## Ti<sub>4</sub>CrSi<sub>3</sub> (titanium chromium silicide) [I4/mcm, #140], double counting: fixed, kelvin: 600
PBEsol+DMFT at 600 K with a fixed double counting, paramagnetic results
calculated paramagnetic-phase band gap from dynamical mean-field theory: 0.0 eV
DMFT mass renormalization: 1.2
DMFT Sommerfeld coefficient C<sub>el</sub>/T per formula unit: 14.2 mJ/(mol K²)
largest long-lived local moment along one axis in paramagnetic DMFT: 0.3 μB
largest single-axis instantaneous local moment from dynamical mean-field theory: 2.04 μB

## U<sub>3</sub>TiBi<sub>3</sub>Sb<sub>2</sub> (uranium titanium bismuth antimonide) [P6<sub>3</sub>/mcm, #193]
DFT (r2SCAN) results
calculated E<sub>g</sub>: 0.0 eV

## NH4CdCl3-type rubidium tin triiodide
hybrid DFT (HSE06) results
calculated E<sub>g</sub>: 2.6 eV

## Cl4 Fe2 O3 Tc1 [Immm, #71]
r2SCAN+U+rVV10 results
V/N: 17 A^3/atom

## CoPt intermetallic [P6<sub>3</sub>/mmc, #194]
DFT (r2SCAN) results
V/N: 13 A^3/atom
experiment: CoPt (P4/mmm): volume = 13.34 Å³/atom (diffraction)

## Li<sub>3</sub>NiCu<sub>5</sub>Ge<sub>3</sub> (lithium nickel copper germanide) [P3m1, #156], element: Li
DFT (r2SCAN) results
binding energy of the most weakly bound Li atom: 0.39 eV
potential vs. Li metal for removing the least tightly bound Li atom: 0.39 V
effective volume of the most weakly bound Li atom: -3.6 Å³
M<sub>tot</sub>(cell with one Li atom removed) − M<sub>tot</sub>(pristine cell): 0.00 μB

## alpha-zirconium nitride bromide
r2SCAN+rVV10 results
ΔE<sub>f</sub>: -1.9 eV atom⁻¹

## Br1 Cl2 Pb1 Tl1 [Cmcm, #63]
r2SCAN+rVV10 results
ΔE<sub>f</sub>: -1.2 eV atom⁻¹